Simulation summary

DFT-PBEsol predicts that a (0001) film of MgAg3In3 (about 11 Å thick (on the ordered crystal's own axes), with Sn for the outermost In) has a workfunction of 4.50 eV.
DFT (r2SCAN) predicts that an arsenic-on-tellurium substitution (site 2 of 2) in tetragonal CsKNa2Te2 (space group P4mm) (site fraction 1/8) has an energy of substitution of 2.80 eV.
HSE06+D3 gives a sheet of CdI2 (space group P-3m1) (2 layers) a mean nearest-neighbor separation of 3.002 Å, a thickness excluding van der Waals radii of 10.45 Å and an average spacing between neighboring layers of 7.027 Å.
evGW@r2SCAN gives an iron-on-boron substitution in chalcopyrite CuBSe2 (space group I-42d) (site fraction 1/10) (remark: doubtful) a calculated largest spacing between adjacent energy levels near the Fermi level of 1.811 eV and a calculated HOMO-LUMO gap of 1.811 eV.
DFT-PBEsol predicts that a (10-10) slab of hexagonal YPtSn (space group P-62m) (12.9-Å-thick slab) has a density of states within about 0.2 eV of the Fermi energy of 0.543 states/eV per atom.
hybrid DFT (HSE06) gives a neutral native lanthanum interstitial in tetragonal LaRuCoB2 (space group I-4m2) (25-atom supercell) a density of states within about 0.4 eV of the Fermi energy of 0.299 states/eV per atom.
DFT (r2SCAN) gives a (101)-oriented film of Mn2Co4Ga2C (approximately 8 Å thick, indexed in the unit cell of the ordered structure) a magnetization M of 1.33 Bohr magnetons per atom.
hybrid DFT (HSE06) predicts that orthorhombic Hf5VAg4 (space group Cmmm) has a calculated bandgap of 0.00 eV.
DFT-PBEsol predicts that a (110) slab of tetragonal Pt5Ag (space group P4/mmm) (7.8-Å-thick slab) has a calculated bandgap of 0.00 eV.
In the lab, TiAu (Pm-3m) shows a volume of 17.23 Å³/atom (diffraction). DFT-PBEsol predicts that B19 TiAu has an average volume per atom of 16.3 Å3/atom.
DFT (r2SCAN) gives a neutral F vacancy (2-fold site) in CsMgTlF4 (space group I4mm) (35-atom cell, from the pure elements) a formation energy of 5.77 eV.
DFT (r2SCAN) gives a (010) film of Sc3Ta2NbC6 (about 14 Å thick ({11-20} on the underlying hexagonal axes), with Hf for the outermost Sc) a density of states within about 0.2 eV of the Fermi energy of 0.253 states/eV per atom.